## Zn2SnTe2Se2 [P2, no. 3]
PBEsol results
lowest optical-branch frequency at the BZ center (negative for an imaginary mode): 50.91 1/cm

## RbScO2 [P6_3/mmc, no. 194], -2% uniaxial strain along [1-100]
HSE06 results
atomic volume: 14.4 Å³ per atom
experiment: unstrained RbScO2 (P63/mmc): volume = 14.63 Å³/atom (diffraction)

## LiBiOSe [P4/nmm, no. 129], -2.25% biaxial strain in the (001) plane, other dimensions held
HSE06 results
theoretical electronic band gap: 2.18 eV

## HfZrTi2Nb2N6 [Amm2, no. 38]
HSE06 results
theoretical electronic band gap: 0.00 eV

## HfTi2N2 [Immm, no. 71], at 10 GPa
HSE06 results
DOS near EF (about ±0.2 eV): 0.291 states/eV per atom

## SnF4 [I-43m]
LDA results
remark: without LO-TO splitting
highest Γ-point phonon frequency: 586 1/cm

## Hg4ZnSe2Te3 [Imm2, no. 44], +3% shear strain between [001] and [010]
PBEsol results
total energy per atom referenced to zero strain: 1.877 meV atom⁻¹
stress in shear: 0.650 GPa

## MnCoPtAl [F-43m, no. 216]
LDA results
atomic volume: 12.5 Å³ per atom

## B3P2Bi [P3m1]
r2SCAN results
DOS near EF (about ±0.4 eV): 0.077 states/eV per atom
Voigt–Reuss–Hill shear modulus: 104.0 GPa
E_Hill: 245.2 GPa
C11: 270.1 GPa
C12: 63.45 GPa
C13: 39.16 GPa

## zinc metagermanate ilmenite
LDA results
E_form: -1.92 eV/atom

## PdAuIn2 [P4/mmm, no. 123], at 10 GPa
HSE06 results
remark: without LO-TO splitting
highest Γ-point phonon frequency: 173 1/cm

## HfPdAgSn [F-43m]
LAK results
DOS near EF (about ±0.2 eV): 0.346 states/eV per atom
⟨vF⟩: 7.124 10⁵ m/s